First-principles data

zircon-type ErVO₄; RPBE; volume: 13.7 Å³/atom [measured: volume = 13.17 Å³/atom (diffraction)]
Pt₂Al₃ (P-3m1); RPBE; lattice constant a: 4.265 Å; lattice constant c: 5.261 Å [measured: a = 4.207, c = 5.173 Å (Ni2Al3 type, powder XRD with LaB6 standard)]
Sc₅Ga₃ (P6₃/mcm); revPBE+D3; magnetic moment: 0.00 μB/atom
alpha-LiFePO₄; r2SCANh; volume: 10.2 Å³/atom [measured: volume = 10.41 Å³/atom (293 K, diffraction)]
Sr-åkermanite (Sr₂MgSi₂O₇) (P-42₁m), structure relaxed at the r²SCAN level; mTASK; computed least direct gap: 8.26 eV
KNbO₃ (Pm-3m); HSE06+D3; elastic constant C33: 466 GPa; elastic constant C44: 107 GPa; elastic constant C66: 107 GPa [measured: C44 = 90 GPa (cubic, high-temperature cubic phase)]
W₁₀O₂₉ (P2/m); revPBE+D3 (remark: D3 may have made this false); volume: 14.3 Å³/atom [measured: volume = 13.67 Å³/atom (diffraction)]
CdCl2-type NiI₂; r2SCAN+rVV10, corrected for spin-orbit coupling; computed band gap: 0.80 eV [measured: optical gap = 1.25 eV (charge-transfer gap)]
CsYZnSe3 (Cmcm), on the r2SCAN+rVV10 structure; B3LYP; computed least direct gap: 3.49 eV [measured: band gap = 2.29 eV ((001) face, optical)]
orthorhombic Sb₂Se₃ (Pnma); MACE-MPA-0 (a learned potential that was trained on PBE), at its own relaxed structure and not DFT's; volume: 31.0 Å³/atom [measured: volume = 27.09 Å³/atom (diffraction)]
B2 PdAl (Pm-3m); vdW-DF2; formation energy: -0.76 eV/atom [measured: PdAl (phase not stated): formation enthalpy = -180 kJ/mol]
CoSb3 (Im-3); r2SCAN+rVV10 (remark: without LO-TO splitting); highest zone-center phonon: 274 cm-1 [measured: highest zone-centre phonon = 275 cm⁻¹ (infrared reflectivity)]
C14 ZrAl₂; PBE; formation energy: -0.54 eV/atom [measured: formation enthalpy = -168.9 kJ/mol (C14 Laves, MgZn2 type (hP12), 298 K, solution calorimetry in liquid Al)]
perovskite KMgF₃; HSE06; computed least direct gap: 9.76 eV
1T-TiSe2 (P-3m1); LAK; formation energy: -1.19 eV/atom
GdPdBi (F-43m); vdW-DF3-opt2 (remark: in its own antiferromagnetic order); magnetic moment: 0.00 μB/atom